Simulation summary

When ordered Ge0.5Sn2.5N4 (F-43m, #216) is calculated with PW91, the cell volume per atom is 13.1 A^3/atom. When δ-GaSe (P63mc) is calculated with HSE06@PBE, the calculated band-gap energy is 1.54 eV. When GaSe (P63mc) is measured, the band gap is 3.5 eV (film, 1 layer, 77 K, scanning tunnelling spectroscopy). We ran revPBE on Zr4RuPt3Si4 (Pm) (+1% uniaxial strain along [010]) and found that its electronic density of states near the Fermi level (within about 0.4 eV) is 0.521 states/eV per atom. When MoCoB (Pnma, #62) ((010) plane strained biaxially by +0.5%) is calculated with PET-MAD-S 1.6 (machine-learned potential), the cell volume per atom is 10.1 A^3/atom. As measured, unstrained MoCoB (Pnma) has a volume of 10.39 Å³/atom (diffraction). When Nb8Ni2AlSi (P422) is calculated with PET-OMat-S (machine-learned potential), the bulk modulus B is 176 GPa. When α-GeSe (uniaxial strain ∥ [001]: -4.5%) is calculated with DFT-LDA (remark: doubtful), the strain energy is 3.549 meV/atom. We ran DFT (PBEsol) on TiNb3Ru4 (Cmmm, #65) and found that its electronic density of states near the Fermi level (within about 0.2 eV) is 1.040 states/eV per atom. When fluorite-type SiO2 (Fm-3m, #225) is calculated with r2SCAN meta-GGA (remark: doubtful: it includes the strain energy of another functional's geometry), the total energy with respect to the C2 structure is 1276 meV/atom. We ran AM05 on MgMn (Pm-3m, #221) (remark: not the ground state; without LO-TO splitting) and found that its highest phonon wavenumber at q = 0 (without LO–TO splitting) is 301 1/cm. We ran r2SCAN meta-GGA on RuGa2 (Fddd, #70) (constrained to the RuAl2 lattice) and found that its calculated smallest valence-to-conduction band gap at the same k-point is 1.035 eV. We ran DFT (PBE) on MnCoNi6 (Pmm2, #25) (uniaxial strain ∥ [001]: +4.5%) and found that its a-axis lattice constant is 4.035 Å, its lattice constant b is 4.947 Å, its c-axis lattice parameter is 4.559 Å, its density is 8.502 g/cc, its average nearest-neighbor distance is 2.451 Å and its shortest Ni–X distance (X in the first shell) is 2.413 Å. When BaCaLuAsO6 (F-43m) is calculated with DFT (PBE), the density is 6.606 g/cc, the average nearest-neighbor distance is 2.098 Å, the a-axis lattice constant is 8.073 Å and the mean Lu-site bond distance (CN = 6) is 2.165 Å. When PbGa2O4 (Cc) is calculated with SevenNet-l3i5 (machine-learned potential), the formation energy per atom is -1.67 eV per atom. When rutile MgF2 (P42/mnm) is calculated with PBE0@PBE, the calculated band-gap energy is 9.87 eV. When MgF2 (P42/mnm) is measured, the band gap is 12.0 eV. We ran DFT-LDA on L11 NiCu (remark: doubtful) and found that its electronic density of states near the Fermi level (within about 0.2 eV) is 0.789 states/eV per atom. When B1 NaI is calculated with DFT (PBEsol), the calculated band-gap energy is 3.60 eV. Experimentally, it has a band gap of 5.9 eV (rock salt, mostly low-temperature values). When ordered Sn0.25Ge0.75S0.25Se0.75 (Pm, #6) (at 4 gigapascals) is calculated with HSE06 hybrid DFT, the calculated band-gap energy is 0.70 eV. When Pb2SnSe3 (P-3m1, #164) (at 2 gigapascals) is calculated with B3LYP, the calculated smallest valence-to-conduction band gap at the same k-point is 1.008 eV. In the lab, Pb2SnSe3 (alloy, Fm-3m) shows a band gap of 0.1 eV (film, doped, 2 K, infrared Landau-level magneto-spectroscopy). When spinel Y2CdS4 (at 1 gigapascals) is calculated with r2SCAN meta-GGA, the minimum optical phonon frequency ω_min at the Γ point (imaginary modes negative) is 58.68 1/cm, the average electronic part of the relative permittivity is 5.552, the long-wavelength refractive index n_∞ averaged over polarisation directions is 2.356 and the double refraction (n_e − n_o) is 0.000. We ran PET-OMAD-S (machine-learned potential) on YRh3C (Pm-3m, #221) (uniaxial strain ∥ [111]: -1.5%) and found that its cell volume per atom is 13.9 A^3/atom. When Ti2AlN MAX phase ((0001) plane strained biaxially by -3%) is calculated with DFT (PBE), the electronic density of states near the Fermi level (within about 0.2 eV) is 0.450 states/eV per atom, the strain energy is 26.78 meV/atom and the average of the two in-plane principal stresses (tension taken as positive) is -11.42 GPa. When Mo2S3Se (P3m1) (+1.2% uniaxial strain along [1-100]) is calculated with GFN1-xTB (tight binding) (remark: doubtful: it relaxed to a cell whose proportions differ from the given one's by over 8%), the harmonic average of the effective mass of holes over crystal directions is 1.211 m_e, the strain energy is 1.083 meV/atom and the σ_uniaxial (tensile > 0) is 1.529 GPa. When ordered GaP0.25As0.25Sb0.5 (I-4, #82) is calculated with r2SCAN meta-GGA, the calculated smallest valence-to-conduction band gap at the same k-point is 0.897 eV. When ordered Na0.5Li0.5TaS3 (R32, #155) (at 20 gigapascals) is calculated with DFT (PBEsol), the cell volume per atom is 16.5 A^3/atom.